{"formula": "CdHgTe2", "sg": "R3m", "xc": "r²SCAN+rVV10", "atomic volume [Å³ per atom]": 34.7}
{"formula": "MgTe", "sg": "R3m", "case": "-0.5% biaxial strain in the (0001) plane", "xc": "mBEEF", "atomic volume [Å³ per atom]": 33.5, "observed": "unstrained MgTe (P63mc): volume = 33.00 Å³/atom (diffraction)"}
{"formula": "HgMgP4Sn2", "sg": "I-4, no. 82", "xc": "HSE", "atomic volume [Å³ per atom]": 25.1}
{"formula": "Zn4SSeTe2", "sg": "R3m", "xc": "DFT-LDA", "atomic volume [Å³ per atom]": 24.2}